InGaN2 (P3m1), (11-20) surface, 5.0 Å film
functional: PBEsol
surface energy σ: 1.51 J m⁻²

cubic AgK2SbCl6
functional: PBE
one-third of the trace of the high-frequency dielectric tensor: 4.250
polarization-averaged long-wavelength refractive index: 2.062
refractive index difference n_e − n_o: 0.000

InSb (110), slab thickness = 9.4 Å
functional: PBE
average nearest-neighbour interatomic distance: 2.857 Å
z_max − z_min of the slab's atomic positions: 7.659 Å
shortest interatomic distance: 2.846 Å

MoW2TeS2Se3, nanosheet
functional: PBE+rVV10L
remark: doubtful
CBM depth below vacuum: 3.77 eV

ordered W0.5Mo0.5S0.5Te1.5 (Cm), nanosheet, 3L
functional: LDA
remark: doubtful
ionization potential (IP): 5.33 eV

WHfO4 (010) (Cmmm), slab thickness = 10.5 Å
functional: PBE
work function φ: 3.36 eV

Ba2Cs (P63/mmc)
functional: LDA
density of electronic states g(E) within roughly 0.4 eV on either side of the Fermi level: 1.472 states/eV per atom

Al2ZnO4 (I41/amd), Hg atom occupying an Al lattice site, on 1 of 8 sublattice sites
functional: PBEsol
remark: doubtful
total spin magnetic moment of the cell: 0.498 Bohr magnetons
maximum local spin moment: 0.092 Bohr magnetons

ZnHgCdS3 (P3m1)
functional: MACE-MPA-0 (machine-learned potential)
remark: without LO-TO splitting
ω_max(Γ): 301 cm-1

GeSb2Se2Te2 (R3m)
functional: rVV10
a: 4.226 Å
c-axis lattice parameter: 40.65 Å

Mg4TeSe3 (R3m), under -3% of biaxial strain in the (0001) plane (on the ordered crystal's own axes)
functional: HSE06
calculated maximum bandgap in the neighbourhood of the Fermi energy: 2.189 eV
calculated energy separation between the highest filled and lowest empty states: 2.189 eV

Si
functional: optB86b-vdW
atomic volume: 20.3 Å³/atom
lab value: volume 20.02 Å³/atom (300 K, diffraction)